Computed values

CdMnSeTe [P3m1] by r2SCAN → maximum spin magnetic moment on a single atom 4.481 Bohr magnetons
Pb2ZrTiO6 (PZT 50/50) [Pmm2] by LDA → mean high-frequency relative permittivity 6.511, long-wavelength index of refraction (isotropic average) 2.552; vs experiment: PbZr0.5Ti0.5O3 (alloy, P4mm): refractive index 2.54 (film, ellipsometry at 633 nm); PbZr0.5Ti0.5O3 (perovskite, P4mm): electronic permittivity 5.64 (film, spectroscopic ellipsometry)
ScAlO3 (scandium aluminate), 2D form by PBE (remark: without LO-TO splitting) → ω_max(Γ) 791 cm^-1
Zr2N2O [I4/mmm] by r2SCAN → calculated band gap E_g 2.0 eV
ScSe [P-3m1], -2% biaxial strain in the (0001) plane by PBE+D3(BJ) → cell volume per atom 21 Å^3/atom; vs experiment: unstrained ScSe (Fm-3m): volume 20.09 Å³/atom (diffraction)
cubic silicon nitride, at 6 GPa by PBEsol → low-frequency dielectric constant 12; vs experiment: Si3N4 (phase not stated) at ambient pressure: static permittivity 7 (298 K)
TaSi5Ge6 [P-4m2] by PET-OMAD-S (machine-learned potential) → formation enthalpy 0.2 eV atom⁻¹
BaCa3O4 [C2/m] by PBE → calculated direct band gap 3.040 eV
CrMnB8 [C2/m], (001) plane strained biaxially by +1.5% by LDA → calculated band gap E_g 0.0 eV
rock salt tantalum carbide by PBE → C44 187.1 GPa, Hill-averaged Poisson ratio 0.220, longitudinal wave speed c_L in a polycrystal 6.605 km/s, polycrystalline shear wave velocity 3.959 km/s, θ_D^el 585.4 K; vs experiment: C44 190 GPa (B1, single crystal, neutron data), Poisson's ratio 0.24 (experiment of Brown et al. 1966), Debye temperature 573 K (from elastic constants, per gram-atom of alloy)
stibiocolumbite (SbNbO4) by PBEsol → cell volume per atom 13 Å^3/atom; vs experiment: volume 13.47 Å³/atom (diffraction)
GaAlN2 [P3m1], 33% unlike-species pairs, P3m1 ordering by r2SCAN (remark: doubtful: it includes the strain energy of another functional's geometry) → E − E(P3m1 order, 17% unlike pairs) 0.498 meV per atom
Sn2CdO3 [Cmme] by rev-vdW-DF2 → mean density of states in a window of roughly ±0.4 eV centred on E_F 0.180 states/eV per atom
TiO2 (titanium dioxide) [P3221], (0001) plane strained biaxially by +0.75% by PBEsol (remark: doubtful) → hole effective mass m_h* harmonically averaged over directions 1.708 m_e; vs experiment: unstrained TiO2 (anatase, I41/amd): hole mass 0.8 m_e
HfZrCrN3 [Imm2], at 2 GPa by PBEsol (remark: doubtful) → mean density of states in a window of roughly ±0.2 eV centred on E_F 0.419 states/eV per atom
Ca2ScNbO6 [P4/mmm] by PBEsol → cell volume per atom 13 Å^3/atom
Hf3S5Te, 2D form, both in-plane lattice constants changed by +6% by PBE (remark: doubtful) → conduction band minimum below the vacuum level 4.8 eV
GaAlSb2 [P3m1] by GLLB-SC → calculated band gap E_g 0.3 eV
CoCl2 (cobalt chloride), 2D form, both in-plane lattice constants changed by +2.4% by HSE06 → total magnetic moment per atom 1.0 μB per atom
TiTaAl6 [C2/m] by PET-OMat-S (machine-learned potential) → lowest optical phonon frequency at Γ (imaginary shown as negative) 144.5 cm^-1
MoTe2 (molybdenum ditelluride), 2D form, uniaxial strain of +1.6% in the sheet plane, transverse to the shortest primitive vector by LDA → lowest optical phonon frequency at Γ (imaginary shown as negative) 119.3 cm^-1
tetragonal SrSnO3 [I4/mcm], +0.75% uniaxial strain along [001] by PBEsol → mean transverse strain ε_trans -0.217 %
CaSrSn2O6 [Amm2] by rigid-ion Morse (force field) → lowest optical phonon frequency at Γ (imaginary shown as negative) -29.96 cm^-1
ZrTiTa2Si4 [Pmm2] by PBE → mean density of states in a window of roughly ±0.2 eV centred on E_F 0.490 states/eV per atom